Calculated properties

Q: What does r2SCAN, at 300 K with vibrations give for lanthanum(III) tungstate (C2/c, #15)?
A: The volume at 300 K with vibrations by r2SCAN is 15.34 Å³ per atom.

Q: What does r2SCAN, at 300 K with vibrations give for NaGe₃P₃ (Pmc2₁, #26)?
A: The volume at 300 K with vibrations by r2SCAN is 23.12 Å³ per atom.
In experiments on it, the volume is 22.51 Å³/atom (93 K, diffraction).

Task: estimate the r2SCAN, at 300 K with vibrations result for Zr3Ni6Al2 (Im-3m).
Answer: volume at 300 K with vibrations by r2SCAN 14.32 Å³ per atom

Task: estimate the r2SCAN+rVV10, at 300 K with vibrations result for ZnAl₂GeN₄ (I4̄2m, #121).
Answer: volume at 300 K with vibrations by r2SCAN 10.90 Å³ per atom

Q: What does r2SCAN, at 300 K with vibrations give for Gd₃InO₆ (R3̄, #148)?
A: The volume at 300 K with vibrations by r2SCAN is 15.19 Å³ per atom.

Q: What does r2SCAN+rVV10, at 300 K with vibrations give for t-tellurium?
A: The volume at 300 K with vibrations by r2SCAN is 34.88 Å³ per atom.
In experiments on Te (P3121), the volume is 34.00 Å³/atom (diffraction).

Task: estimate the r2SCAN+rVV10, at 300 K with vibrations result for InAl₂As₃ (Cc, #9).
Answer: volume at 300 K with vibrations by r2SCAN 24.47 Å³ per atom

Task: estimate the r2SCAN, at 300 K with vibrations result for YCu₄Zn₈ (I4/mmm, #139).
Answer: volume at 300 K with vibrations by r2SCAN 14.46 Å³ per atom

Task: estimate the r2SCAN, at 300 K with vibrations result for Sr₄SnN₄ (P1̄, #2).
Answer: volume at 300 K with vibrations by r2SCAN 19.56 Å³ per atom

Task: estimate the r2SCAN, at 300 K with vibrations result for RuSi₂ (Cmce, #64).
Answer: volume at 300 K with vibrations by r2SCAN 14.04 Å³ per atom

Q: What does r2SCAN+rVV10, at 300 K with vibrations give for K₆ZnBi₅ (Pmmn, #59)?
A: The volume at 300 K with vibrations by r2SCAN is 40.81 Å³ per atom.

Task: estimate the r2SCAN, at 300 K with vibrations result for Pr₄CoNi (Pmc2₁, #26).
Answer: volume at 300 K with vibrations by r2SCAN 26.63 Å³ per atom

Task: estimate the r2SCAN, at 300 K with vibrations result for rock-salt hafnium nitride.
Answer: volume at 300 K with vibrations by r2SCAN 11.69 Å³ per atom
In experiments on it, the volume is 11.53 Å³/atom (diffraction).

Task: estimate the r2SCAN, at 300 K with vibrations result for CaYZn₁₀ (Pmmm, #47).
Answer: volume at 300 K with vibrations by r2SCAN 17.08 Å³ per atom

Q: What does r2SCAN, at 300 K with vibrations give for BaSi₄O₉ (P321, #150)?
A: The volume at 300 K with vibrations by r2SCAN is 11.85 Å³ per atom.

Q: What does r2SCAN, at 300 K with vibrations give for ZnScGaO4 (R3m)?
A: The volume at 300 K with vibrations by r2SCAN is 11.37 Å³ per atom.